Computed values

CHGNet 0.3.0 (machine-learned potential) run on Ge1 Si7 (Amm2), +1% uniaxial deformation along [001], cell otherwise fixed finished: elastic strain energy = 0.615 meV/atom, σ_uniaxial (tensile > 0) = 0.915 GPa
SCAN run on purple plague (gold dialuminide) finished: V/N = 17.8 Å³ per atom; vs observed: volume 18.00 Å³/atom (diffraction)
CHGNet 0.3.0 (machine-learned potential) run on Ga1 In1 S2, two-dimensional structure, ε_biax = -3% in plane finished: elastic strain energy = 6.721 meV/atom, mean normal membrane stress (tension positive) = -1.374 N/m
DFT-PBE run on C4 Mg1 Os2 Zr1 (P4mm), -1% biaxial strain parallel to (110) finished: relative change in the (110) interplanar spacing = 1.209 %